Calculations on Ni4B6O15 [R3, No. 146] with PBE+U yield a net magnetic moment μ of 0.16 μ_B/atom.

Calculations on SnSiC2 [P3m1, No. 156] with r2SCAN yield an E_f of 0.34 eV per atom.

With PBE+D3(BJ), we obtain for TiSn3S8 [Pm] (+1.6% biaxial strain in the (001) plane) an atomic volume of 22.0 Å^3/atom.

With GFN1-xTB (tight binding), we obtain for rhodium (Rh) a Hill shear modulus of 88.99 GPa, a Hill-averaged Young's modulus of 231.6 GPa, a C11 of 302.7 GPa, a C12 of 139.5 GPa and a C44 of 94.30 GPa. In the lab, it shows a shear modulus of 147 GPa (fcc, 298 K, annealed), a Young's modulus of 386 GPa (293 K, 99% purity), a C11 of 413 GPa (single crystal), a C12 of 193.5 GPa (single crystal, 300 K) and a C44 of 184 GPa (fcc, 300 K).

Calculations on CaMgTe4 [P21/c] with PBEsol yield an atomic volume of 32.5 Å^3/atom.

With PBE, we obtain for Tl2CdGeTe4 [I-42m, No. 121] (ε = +2% along [001], all other strain components zero) a computed lowest direct bandgap of 0.526 eV.

With LDA, we obtain for CdHg2STe2 [P3m1, No. 156] a C44 of 12.22 GPa, a Poisson's ratio (Hill) of 0.369, a polycrystalline longitudinal sound velocity of 3.074 km s⁻¹, a S-wave velocity of the polycrystalline material of 1.399 km s⁻¹ and a Debye temperature derived from elastic moduli of 150.2 K.

With PET-OMAD-S (machine-learned potential), we obtain for NbTaC2 [R-3m, No. 166] an E_f of -0.66 eV per atom.

Calculations on Ba2TiSnO6 [Fm-3m, No. 225] (+2.25% (110) biaxial strain, out-of-plane dimension fixed) with PBE yield a static k value of 64.4.

With PBEsol, we obtain for Ba2BiTaO6 [P21/c, No. 14] (same cell size and shape as Sr2BiTaO6) an average nearest-neighbor distance of 2.159 Å and a Ba-site bond length averaged over the 6 nearest neighbours of 2.795 Å.

Calculations on magnesium bromide (MgBr2) [P42/mnm, No. 136] with PBEsol yield a static k value of 9.6.

With PBE, we obtain for Ti2GaAl [Cmmm, No. 65] an atomic volume of 16.0 Å^3/atom.